Calculations on Rh4Ni [I4/mmm] with PBEsol yield a cell volume per atom of 13 A^3/atom.
With PBEsol, we obtain for TaTiSi4 [F222] ((1,1) superlattice) a cell volume per atom of 14 A^3/atom.
Calculations on WAs [Pnma] with HSE06 yield a cell volume per atom of 16 A^3/atom.
With r2SCAN, we obtain for BeMg2SSe2 [Imm2] a cell volume per atom of 22 A^3/atom.
Calculations on Sc2TaNbN4 [R3m] ((1,1) superlattice) with r2SCAN yield a cell volume per atom of 11 A^3/atom.
Calculations on FeCo3Ga2 [Cmmm] with PBEsol yield a cell volume per atom of 11 A^3/atom.
Calculations on Sr2AlInBi4 [P4/mmm] ((1,1) superlattice) with r²SCAN+D4 yield a cell volume per atom of 30 A^3/atom.
Calculations on Ba4Pt2CuAu [R3m] ((1,1) superlattice) with r²SCAN+SOC yield a cell volume per atom of 39 A^3/atom.
With r2SCAN, we obtain for Ir3SiGe [P2/c] ((2,2) superlattice) a cell volume per atom of 15 A^3/atom.
With SevenNet-0 (machine-learned potential), we obtain for KInAs [C2/m] a cell volume per atom of 33 A^3/atom.
Calculations on CsKCAs2 [C2/m] ((2,2) superlattice) with HSE06 yield a cell volume per atom of 37 A^3/atom.
Calculations on Pb2SeS [R-3m] ((1,1) superlattice) with optB86b-vdW yield a cell volume per atom of 28 A^3/atom.
Calculations on Na2RhSbSe4 [P2/m] ((1,1) superlattice) with r2SCAN yield a cell volume per atom of 23 A^3/atom.
Calculations on PuGaSn [P6/mmm] (1 + 1 superlattice) with PET-OMat-S (machine-learned potential) yield a cell volume per atom of 24 A^3/atom.
Calculations on zircon GdVO4 with PET-OMat-S (machine-learned potential) yield a cell volume per atom of 14 A^3/atom. When GdVO4 (I41/amd) is measured, the volume is 13.63 Å³/atom (diffraction).
Calculations on Ga4P2SbAs [Pm] ((2,2) superlattice) with PBEsol yield a cell volume per atom of 23 A^3/atom.